## tetragonal Ca5Au3 (I4/mcm, tetragonal)
r²SCAN+rVV10 results
V/N: 27.3 Å³ per atom
experiment: volume 27.83 Å³/atom (diffraction)

## La4ZnTe3 (Cmmm)
rev-vdW-DF2 results
V/N: 32.7 Å³ per atom

## orthorhombic ZnBe2Se3 (Imm2, orthorhombic)
r²SCAN+rVV10 results
V/N: 18.7 Å³ per atom

## monoclinic Ba2Mg3Si4 (C2/m, monoclinic)
DFT-r2SCAN results
V/N: 24.3 Å³ per atom

## tetragonal Dy4SnTe3 (I4/mmm, tetragonal)
r²SCAN+rVV10 results
V/N: 28.9 Å³ per atom

## BaSr2(PO4)2 (R-3m)
DFT-r2SCAN results
V/N: 13.3 Å³ per atom

## cubic Co21In2B6 (Fm-3m, cubic)
DFT-r2SCAN results
V/N: 10.1 Å³ per atom

## triclinic Na5Mg3Sb2O10 (P1, triclinic)
r²SCAN+U results
V/N: 11.4 Å³ per atom

## orthorhombic Sm(OH)2Cl (Pnma, orthorhombic)
HSE06+D3 results
V/N: 11.9 Å³ per atom
experiment: volume 12.42 Å³/atom (296 K, diffraction)

## orthorhombic Ir3B2 (Fdd2, orthorhombic)
DFT-r2SCAN results
V/N: 11.9 Å³ per atom

## cubic Ho3Ni6Ga2 (Im-3m, cubic)
DFT-r2SCAN results
V/N: 15.4 Å³ per atom

## tetragonal RbZn4P3 (P4/mmm, tetragonal)
DFT-HSE06 results
V/N: 21.1 Å³ per atom
experiment: volume 20.74 Å³/atom (200 K, diffraction)

## monoclinic strontium metaniobate (SrNb2O6) (P2_1/c, monoclinic)
r²SCANh results
V/N: 13.2 Å³ per atom
experiment: volume 13.18 Å³/atom (diffraction)

## monoclinic Ca3Ga2P4 (C2/c, monoclinic)
DFT-r2SCAN results
V/N: 22.3 Å³ per atom

## HfO2 (Pbcn)
r²SCAN+rVV10 results
V/N: 12.2 Å³ per atom
experiment: HfO2 (P21/c): volume 11.53 Å³/atom (diffraction)

## monoclinic Cu2CdSnTe3S (Cm, monoclinic)
DFT-r2SCAN results
V/N: 27.8 Å³ per atom